First-principles data

With optB88-vdW, we obtain for SeO3 (P6322) a cell volume per atom of 9.7 Å³/atom. Experiment gives SeO3 (P-421c) a volume of 15.32 Å³/atom (diffraction). Calculations on In3GaAs3Sb (Pm) (under uniaxial strain of +1.5% in the [001] direction) with DFT (PBEsol) yield a cell volume per atom of 28.5 Å³/atom. Calculations on BeCdZn2O4 (R3m) with DFT (PBEsol) yield a cell volume per atom of 11.4 Å³/atom. With r2SCAN+rVV10, we obtain for Mg2RhAl3 (P63/mmc) a cell volume per atom of 16.6 Å³/atom. Calculations on PbTiO3 (P21/m) with r2SCAN meta-GGA yield a cell volume per atom of 15.3 Å³/atom. As measured, PbTiO3 (P4mm) has a volume of 12.63 Å³/atom (diffraction). With optB88-vdW, we obtain for CdO (F-43m) (at 9 GPa) a cell volume per atom of 15.7 Å³/atom. When CdO (Fm-3m) at ambient pressure is measured, the volume is 12.95 Å³/atom (diffraction). With HSE06 hybrid DFT, we obtain for TiRu5Si4 (P4/mmm) a cell volume per atom of 12.6 Å³/atom. Calculations on D1a WNi4 (under uniaxial strain of +2.4% in the [110] direction) with PET-OMAD-S (machine-learned potential) yield a cell volume per atom of 11.4 Å³/atom. As measured, unstrained WNi4 (I4/m) has a volume of 11.67 Å³/atom (diffraction).